When cobalt(II) bromide (#164) is calculated with HSE06+D3 (remark: D3 may have made this false), the ΔHf is -1.0 eV atom⁻¹. As measured, it has a formation enthalpy of -232.2 kJ/mol.

We ran AM05 on pyrite-type platinum diarsenide and found that its ΔHf is -0.5 eV atom⁻¹. In experiments on it, the formation enthalpy is -175.7 kJ/mol (powder, 298 K, torsion effusion decomposition pressures).

We ran RPBE on alpha-silver gallium oxide (#166) and found that its ΔHf is -1.1 eV atom⁻¹.

When A15 Mo3Ga is calculated with r2SCANh, the ΔHf is -0.2 eV atom⁻¹. Measurements on it find a formation enthalpy of -66.4 kJ/mol (powder, high-temperature direct synthesis calorimetry).

When Ir3Ge7-type molybdenum antimonide is calculated with HSEsol, the ΔHf is -0.1 eV atom⁻¹.

We ran RPBE on zinc-blende manganese sulfide and found that its ΔHf is -0.7 eV atom⁻¹. Measurements on it find a formation enthalpy of -47.6 kcal/mol, or -1.03 eV/atom (β, sphalerite, 298 K).

When delta′-LiAl3 is calculated with PBE0, the ΔHf is -0.1 eV atom⁻¹.

We ran PBE+D3 on D022 TaPd3 (#139) and found that its ΔHf is -0.5 eV atom⁻¹. Measurements on it find a formation enthalpy of -144.4 kJ/mol (direct synthesis calorimetry at 1473 K).